{"formula": "LaNiCuSi2", "sg": "I-4m2", "xc": "r2SCAN", "bulk modulus [GPa]": 122}
{"formula": "NaCa4Ti4TaSi5O25", "sg": "P1", "xc": "r2SCAN+U", "bulk modulus [GPa]": 127}
{"formula": "BaZnBi2", "sg": "I4/mmm", "xc": "r2SCAN", "bulk modulus [GPa]": 36}
{"formula": "Ta10Al6B", "sg": "P-31m", "xc": "r2SCAN", "bulk modulus [GPa]": 190}
{"formula": "LiInS2", "sg": "Pna21", "xc": "r2SCAN+rVV10", "bulk modulus [GPa]": 42}
{"formula": "orthorhombic FeB4", "xc": "r2SCAN", "bulk modulus [GPa]": 283, "measured": "bulk modulus 252 GPa (orthorhombic Pnnm, 300 K, single crystal X-ray diffraction in diamond anvil cell)"}
{"formula": "CuRuO4", "sg": "Pnc2", "xc": "r2SCAN+rVV10", "bulk modulus [GPa]": 202}
{"formula": "Sr2Sb", "sg": "I4/mmm", "xc": "r2SCAN+rVV10", "bulk modulus [GPa]": 31}
{"formula": "ordered Zr0.5Ti0.5Ni", "sg": "Amm2", "xc": "r2SCAN", "bulk modulus [GPa]": 152}
{"formula": "Mg2InSbN4", "sg": "Pmn21", "xc": "r2SCAN+rVV10", "bulk modulus [GPa]": 134}
{"formula": "CaV5O7", "sg": "P21", "xc": "r2SCAN+U", "bulk modulus [GPa]": 181}
{"formula": "CsSm2CuSe4", "sg": "Cmcm", "xc": "r2SCAN", "bulk modulus [GPa]": 47}
{"formula": "Ba4TiN4", "sg": "P-1", "xc": "r2SCAN", "bulk modulus [GPa]": 57}
{"formula": "melilite-type Ca2ZnGe2O7", "xc": "r2SCAN", "bulk modulus [GPa]": 88}
{"formula": "CaB4", "sg": "Pnma", "xc": "r2SCAN", "bulk modulus [GPa]": 153}
{"formula": "CrSb2", "sg": "Pnnm", "xc": "r2SCAN", "bulk modulus [GPa]": 67, "measured": "CrSb2 (I4/mcm): bulk modulus 77 GPa (synchrotron powder XRD in a diamond anvil cell)"}